Calculated properties

Bi2Te3-type indium(III) telluride (R-3m, rhombohedral); r2SCAN+rVV10; formation energy: -0.37 eV per atom; vs experimental value: In2Te3 (F-43m): formation enthalpy = -47 kcal/mol (298 K)
CuZr2N3 (R3m, rhombohedral); r²SCAN; formation energy: -1.32 eV per atom
MgF2 (Pbcn), no spin; r2SCAN+rVV10; density: 3.26 g/cm³; cohesive energy: 5.06 eV/atom; vs experimental value: MgF2 (P42/mnm): cohesive energy = 5.08 eV per atom; MgF2 (sellaite, rutile type, P42/mnm): density = 3.177 g/cm³ (291 K, X-ray diffraction)
Hf3GeC2 (P6_3/mmc, hexagonal); revTPSS; volume: 14.6 Å³ per atom
scandium vanadate (ScVO4) (P2_1, monoclinic); r²SCAN; magnetic moment: 0.00 μB per atom
Ni3In2Bi5 (P-1, triclinic); r2SCAN+rVV10; volume: 26.1 Å³ per atom
GeBPO5 (P2_1/c, monoclinic); r2SCAN+rVV10; density: 3.37 g/cm³; energy above competing phases: 61 meV/atom; cohesive energy: 5.70 eV/atom
Sr3Co2O5Cl2 (Imm2, orthorhombic); r2SCAN+U+rVV10; formation energy: -2.30 eV per atom
silver(II) fluoride (AgF2) (P4_12_12, tetragonal); PBE0; largest atomic moment: 0.61 μB; magnetisation: 0.00 T; lead of parallel spins over the best other order: -19 meV per magnetic atom; vs experimental value: AgF2 (Pbca): ordered moment = 0.7 μB (for Ag)
NiSb3O6 (P4_2, tetragonal); r2SCAN+U+rVV10; volume: 15.5 Å³ per atom
Ca2Fe6O11 (R-3m, rhombohedral); HSE; computed least direct gap: 4.13 eV; density: 3.50 g/cm³; energy above competing phases: 72 meV/atom
aluminum antimonate (AlSbO4) (P-42_1m, tetragonal); r²SCAN; density: 5.76 g/cm³; energy above competing phases: -106 meV/atom; cohesive energy: 5.23 eV/atom
Co5Ga4 (I4/mmm, tetragonal); r²SCAN; largest atomic moment: 1.77 μB; magnetisation: 0.31 T; size of the spin polarisation at Fermi level: 48 %
AlMo3N5 (P2_1, monoclinic), spin polarisation off; r²SCAN; density: 7.00 g/cm³; cohesive energy: 5.69 eV/atom; states at Fermi level: 0.247 per eV per atom
LaScHfO5 (C2/m, monoclinic); r²SCAN; formation energy: -3.79 eV per atom
Sc2ZrS4 (Cmmm), reaction: anode_Li; the RPA on a reaction (on r2SCAN's orbitals, with some energies from r2SCAN+rVV10) (remark: from its rivals); mean voltage with Li down to 0.05 V by the RPA: 0.54 V